First-principles data

With DFT (r2SCAN), we obtain for B20 iron germanide a largest local moment of 2.26 μB, a saturation magnetisation μ_0M_s of 0.00 T, an absolute DOS spin polarization at EF of 0.00 % and a lowest energy among non-FM spin configurations, referenced to FM of -16.3 meV per magnetic atom. Experiment gives it an ordered moment of 1 μB (for Fe) and a saturation moment per atom of 0.5 μB (B20, bulk, field-saturated helimagnet). With DFT (r2SCAN), we obtain for tetragonal V3Cu4 intermetallic (space group I4/mmm, tetragonal) a largest local moment of 1.33 μB, a saturation magnetisation μ_0M_s of 0.00 T, an absolute DOS spin polarization at EF of 0.00 % and a lowest energy among non-FM spin configurations, referenced to FM of -52 meV per magnetic atom.